First-principles data

Within DFT (r2SCAN), Sr5Y2Pd17 [No. 35] is found to have an atomic volume of 19.4 Å³/atom.
TiVB3 [No. 63] was studied in DFT (r2SCAN), where its atomic volume equals 8.7 Å³/atom.
BiGaO3 [No. 87] was studied in DFT (r2SCAN), where its atomic volume equals 14.1 Å³/atom.
WMoO6 [No. 4] was studied in r2SCAN+U, where its atomic volume equals 13.2 Å³/atom.
Within r2SCAN+rVV10, MnIn18Ga17As35Se [No. 6] is found to have an atomic volume of 25.3 Å³/atom.
Within r2SCANh, Ga20Sn4TeO40 [No. 12] is found to have an atomic volume of 11.6 Å³/atom.
CsHf2Te3Se [No. 11] was studied in r2SCAN+rVV10, where its atomic volume equals 35.5 Å³/atom.
Within r2SCAN+rVV10, chalcopyrite-ordered InGaAs2 is found to have an atomic volume of 25.1 Å³/atom.
Within r2SCAN+rVV10, Na2CdTe2 [Ibam] is found to have an atomic volume of 30.7 Å³/atom.
Mg8Mo16O31N [No. 8] was studied in r2SCAN+U, where its atomic volume equals 12.1 Å³/atom.
Within DFT (r2SCAN), Gd5Ru2O12 [No. 12] is found to have an atomic volume of 13.6 Å³/atom.
Li2Ti4Cu3 [I4/mmm] was studied in r2SCAN+rVV10, where its atomic volume equals 15.2 Å³/atom.
MoCoSi [No. 40] was studied in DFT (r2SCAN), where its atomic volume equals 12.0 Å³/atom.
BiMg8RhSn14O40 [Pm] was studied in DFT (r2SCAN), where its atomic volume equals 13.0 Å³/atom.
Within r2SCAN+rVV10, CsSn15Te15F [No. 1] is found to have an atomic volume of 32.5 Å³/atom.
YScOSe2 [Pnma] was studied in DFT (r2SCAN), where its atomic volume equals 20.2 Å³/atom.
Within r2SCAN+rVV10, KOsF6 [No. 148] is found to have an atomic volume of 13.9 Å³/atom. Experimentally, KOsF6 (R-3) has a volume of 15.14 Å³/atom (diffraction).
Within r2SCAN+U+rVV10, Cu2NiO4 [C2/c] is found to have an atomic volume of 9.6 Å³/atom.
Ni13Pt11 [No. 164] was studied in DFT (r2SCAN), where its atomic volume equals 13.2 Å³/atom.
Within DFT (r2SCAN), ZnSnGeO5 [Pnnm] is found to have an atomic volume of 13.7 Å³/atom.
Within DFT (r2SCAN), AgAsO3 [No. 182] is found to have an atomic volume of 11.9 Å³/atom. Measurements on AgAsO3 (Pca21) find a volume of 13.57 Å³/atom (diffraction).
Within r2SCAN+rVV10, Ta13S27 [R3] is found to have an atomic volume of 20.8 Å³/atom.
Within DFT (PBEsol), KZnF3 [No. 194] is found to have an atomic volume of 13.8 Å³/atom. As measured, KZnF3 (Pm-3m) has a volume of 13.29 Å³/atom (diffraction).
Within hybrid DFT (HSE06), Na11La3H8O6 [No. 65] is found to have an atomic volume of 14.8 Å³/atom.
Within r2SCAN+rVV10, Ca3TeO6 [No. 148] is found to have an atomic volume of 13.9 Å³/atom.
LaP3O9 [No. 20] was studied in DFT (r2SCAN), where its atomic volume equals 14.0 Å³/atom. As measured, it has a volume of 13.90 Å³/atom (diffraction).
Ti4TaO2 [No. 194] was studied in DFT (r2SCAN), where its atomic volume equals 13.1 Å³/atom.
Ti2Sb3S4 [No. 2] was studied in r2SCAN+D4, where its atomic volume equals 24.1 Å³/atom.
Within DFT (r2SCAN), Ba2SrH6 [P-62m] is found to have an atomic volume of 16.9 Å³/atom.
Ge2SiO6 [No. 136] was studied in hybrid DFT (HSE06), where its atomic volume equals 8.7 Å³/atom.
LiCu4O8 [No. 12] was studied in DFT (r2SCAN), where its atomic volume equals 10.5 Å³/atom.
Within DFT (r2SCAN), half-Heusler ScPdSb is found to have an atomic volume of 21.3 Å³/atom.